First-principles data

1. C3H6N10O3 (space group No. 1), at 8 GPa: r2SCAN+D3(BJ) atomic volume 7.5 A^3/atom; vs observed: C3H6N10O3 (P1) at ambient pressure: volume 9.53 Å³/atom (296 K, diffraction)
2. SrPb2Sb2 (space group No. 166): DFT-r2SCAN atomic volume 35.5 A^3/atom
3. Cs2PoI6 (space group Fm-3m): rev-vdW-DF2 atomic volume 45.5 A^3/atom; vs observed: volume 45.52 Å³/atom (diffraction)
4. Mo7Ru (space group No. 229): DFT-HSE06 atomic volume 15.2 A^3/atom
5. ordered MgS0.2Se0.2Te0.6 (space group No. 160): DFT-PBEsol atomic volume 29.5 A^3/atom
6. V2PtPdGa2 (space group No. 187): OFR2 (remark: not the ground state; doubtful) atomic volume 14.1 A^3/atom
7. C3Te8 (space group P-1), at 1 GPa: r2SCAN+D3(BJ) atomic volume 27.9 A^3/atom
8. TiTaRe3 (space group No. 42), at 10 GPa: DFT-r2SCAN atomic volume 15.0 A^3/atom
9. Nb4Ta3Mo2 (space group No. 164), at 2 GPa: DFT-HSE06 atomic volume 17.1 A^3/atom
10. GeSi5 (space group No. 156), uniaxial strain ∥ [11-20]: +2.4%: Tersoff (force field) atomic volume 20.7 A^3/atom
11. ordered TiCoSi0.5Ge0.5 (space group No. 6), Pm configuration, 42% heteroatomic pairs: PET-OMat-S (machine-learned potential) atomic volume 13.5 A^3/atom
12. In5AlP2As4 (space group P4mm): PET-OMat-S (machine-learned potential) atomic volume 22.7 A^3/atom
13. Mg2Zn3S4Se (space group Imm2): DFT-PBEsol atomic volume 21.1 A^3/atom
14. MgCdCo2Ni2In2 (space group P-4m2), at 4 GPa: DFT-r2SCAN (remark: doubtful) atomic volume 14.4 A^3/atom
15. Mg4SiGeO8 (space group F-43m): PET-OMAD-S (machine-learned potential) atomic volume 9.8 A^3/atom
16. Zr2CoNiSi2 (space group No. 166): DFT-r2SCAN atomic volume 16.7 A^3/atom
17. hcp Al (space group P63/mmc), -0.8% uniaxial strain along [0001]: PET-OMat-S (machine-learned potential) atomic volume 16.5 A^3/atom; vs observed: unstrained Al (Fm-3m): volume 16.60 Å³/atom (diffraction)
18. SnSe2 (tin diselenide) (space group No. 14): rev-vdW-DF2 atomic volume 31.5 A^3/atom; vs observed: SnSe2 (P-3m1): volume 25.74 Å³/atom (diffraction)
19. ordered PbS0.25Se0.25Te0.5 (space group No. 25): GFN1-xTB (tight binding) atomic volume 27.3 A^3/atom
20. Ru2Rh3Ag3 (space group No. 25): DFT-PBEsol atomic volume 14.6 A^3/atom
21. Al2Ga2N2PAs (space group Amm2), Amm2 order with 67% unlike pairs: MACE-MPA-0 (machine-learned potential) (remark: doubtful: it relaxed to a cell whose proportions differ from the given one's by over 8%) atomic volume 15.8 A^3/atom
22. NbW5Mo (space group No. 42), ε_biax = +2.25% in the (001) plane: DFT-r2SCAN atomic volume 16.5 A^3/atom
23. Nb5WCo4 (space group No. 123), uniaxial strain ∥ [001]: -0.75%: DFT-PBEsol atomic volume 14.3 A^3/atom
24. Lu3AlO6 (space group No. 36): DFT-PBEsol atomic volume 12.2 A^3/atom
25. GeBi2Sb2Te7 (space group No. 164), uniaxial strain ∥ [11-20]: -1.5%: rev-vdW-DF2 atomic volume 32.3 A^3/atom
26. HgPb4S3Se2 (space group I4/mmm): LAK atomic volume 29.4 A^3/atom
27. Cs2PdF3Cl (space group No. 38): PET-MAD-S 1.6 (machine-learned potential) atomic volume 25.9 A^3/atom
28. Ga3Al4P6N (space group No. 160): PET-MAD-S 1.6 (machine-learned potential) atomic volume 19.1 A^3/atom
29. La4BiS7 (space group No. 115), at 1 GPa: DFT (LDA) atomic volume 22.3 A^3/atom
30. Pt2CuGa (space group P4/mmm): DFT-HSE06 atomic volume 14.0 A^3/atom
31. TiCoPtAl (space group No. 216), uniaxial strain ∥ [001]: -2.4%: r2SCAN+rVV10 atomic volume 13.8 A^3/atom
32. Ge3Se2S (space group Amm2), -0.8% biaxial strain in the (001) plane: rev-vdW-DF2 atomic volume 22.8 A^3/atom